Calculated properties

crystal  space group  case  theory  remark  highest-frequency Γ mode without LO–TO splitting [cm^-1]  measured
NiSc2O  R3m  -  DFT (PBEsol)  without LO-TO splitting  382  -
AuZn$_5$  P$\bar{6}$2m, no. 189  -  DFT (PBEsol)  without LO-TO splitting  205  -
In2GeI4  C2/m  -  DFT (PBEsol)  without LO-TO splitting  131  -
Cu$_2$GaZr  P6$_3$/mmc, no. 194  -  MACE-MPA-0 (machine-learned potential)  without LO-TO splitting  205  -
CdHgTe$_3$Zn  P3m1, no. 156  -  r2SCAN meta-GGA  without LO-TO splitting  176  -
Ba$_2$F$_2$OSe$_2$V$_2$  I4/mmm, no. 139  +1.5% strain along the [100] axis, no transverse cell relaxation  r2SCAN meta-GGA  not the ground state; without LO-TO splitting  356  -
Nb3C2  R-3c  -  HSE06 hybrid DFT  without LO-TO splitting  682  -
CuMg$_2$Pt$_3$  P$\bar{3}$m1, no. 164  -  r2SCAN meta-GGA  without LO-TO splitting  327  -
indium(II) oxide (InO)  I4/mmm, no. 139  -  r2SCAN meta-GGA  without LO-TO splitting  527  -
As$_2$BaHfO$_8$  C2/m, no. 12  under 8 GPa pressure  r2SCAN meta-GGA  without LO-TO splitting  961  -
AlBa$_2$O$_6$Ru  Fm$\bar{3}$m, no. 225  +3% shear, axes [110] and [001]  SevenNet-l3i5 (machine-learned potential)  not the ground state; without LO-TO splitting  681  -
C$_4$GeSi$_3$Zr$_2$  I$\bar{4}$m2, no. 119  -  MACE-MPA-0 (machine-learned potential)  without LO-TO splitting  598  -
bismuth(III) arsenate (BiAsO$_4$)  I4$_1$/a, no. 88  -  PET-MAD-S 1.6 (machine-learned potential)  without LO-TO splitting  797  -
vacancy-ordered double perovskite cesium hexachlorohafnate  -  -  DFT-LDA  without LO-TO splitting  335  -
Al$_5$CuTi$_4$  P$\bar{6}$m2, no. 187  -  EAM (force field)  without LO-TO splitting  285  -
Ca$_2$Se$_3$  I4$_1$md, no. 109  -  SOGGA  without LO-TO splitting  234  -
ordered Mo$_{0.75}$W$_{0.25}$O$_3$  P1, no. 1  -  DFT (PBEsol)  without LO-TO splitting  1029  -
LaNiO$_2$  P4/mmm, no. 123  under biaxial strain of -2% in the (100) plane  HSE06 hybrid DFT  doubtful; without LO-TO splitting  616  -
Sn3S2Se4  P3m1  -  rVV10  without LO-TO splitting  290  -
CdSb-type zinc monoarsenide  -  uniaxially strained by -0.8% along [010]  r2SCAN meta-GGA  without LO-TO splitting  261  -
wurtzite boron monophosphide  -  under biaxial strain of +2.25% in the (11$\bar{2}$0) plane  GFN1-xTB (tight binding)  without LO-TO splitting  770  unstrained BP (zinc blende, F-43m): highest zone-centre phonon = 794 cm⁻¹ (300 K, Raman scattering)
SC16 gallium(III) arsenide  -  under biaxial strain of +1.5% in the (111) plane  CHGNet 0.3.0+D3(BJ) (machine-learned potential)  without LO-TO splitting  184  unstrained GaAs (F-43m): highest zone-centre phonon = 267.5 cm⁻¹ (zone-centre TO phonon)
BaCaW2O8  I-4m2  at the lattice parameters of BaSrW2O8  DFT (PBEsol)  without LO-TO splitting  948  -
post-perovskite MgGeO3  Cmcm  -  PET-OMAD-S (machine-learned potential)  without LO-TO splitting  722  MgGeO3 (R-3): highest zone-centre phonon = 719 cm⁻¹ (powder, 293 K, Raman spectroscopy)
zirconium monotelluride (ZrTe)  P4/nmm, no. 129  under biaxial strain of +2.4% in the (001) plane  DFT-LDA  without LO-TO splitting  180  -
Ag$_2$PdY$_3$  P4/mmm, no. 123  lattice parameters set to Y$_3$PdZn$_2$ values  PET-OMat-S (machine-learned potential)  without LO-TO splitting  160  -
Mg2LaS3  P-3m1  -  PET-OMat-S (machine-learned potential)  without LO-TO splitting  346  -
GeTe$_4$Zn$_2$  I$\bar{4}$2m, no. 121  -  MACE-MPA-0+D3(BJ) (machine-learned potential)  without LO-TO splitting  213  -
AgMgZn$_2$  P4/mmm, no. 123  lattice parameters set to MgPdZn$_2$ values  r2SCAN meta-GGA  without LO-TO splitting  296  -
MgHgZnS3  Imm2  -  r2SCAN meta-GGA  without LO-TO splitting  365  -
NaLi2BiCl6  R3  on the lattice of NaLi2BiBr6  r2SCAN meta-GGA  without LO-TO splitting  325  -
palmierite-type Ba$_3$O$_8$P$_2$  -  -  DFT (PBEsol)  without LO-TO splitting  1021  highest zone-centre phonon = 1043 cm⁻¹ (powder, Raman)